Computed values

[r²SCAN] hexagonal Hg [P6/mmm]: density of states within about 0.2 eV of the Fermi level = 0.161 states/eV per atom, mean Fermi velocity = 11.57 10⁵ m/s
[r²SCAN] Cd4ZnSe5 [I-4m2]: formation energy = -0.76 eV/atom
[HSE06] sulvanite Cu3VS4: calculated band gap = 2.06 eV [experimental value: band gap = 1.55 eV (powder, optical spectroscopy)]
[MACE-MPA-0 (machine-learned potential)] cubic CaAgZn2 [Fm-3m]: bulk modulus = 43 GPa
[LDA] monoclinic SnPtS4 [C2/m], (100) in-plane biaxial strain of -1%: volume = 19.6 Å³/atom
[HSE06@PBE] hexagonal HfSiC2 [P6_3mc], at a pressure of 7.5 GPa: calculated band gap = 1.72 eV
[r²SCAN] monoclinic In2GeSiO7 [Cm], (010) in-plane biaxial strain of +1% (remark: doubtful): hole mass (harmonic mean over directions) = 2.184 m_e
[PBEsol] trigonal TiPbCSn [P3m1], at a pressure of 2 GPa: density of states within about 0.2 eV of the Fermi level = 0.751 states/eV per atom, spin polarisation near the Fermi level = -1.73 %, largest spin moment on one atom = 0.636 μB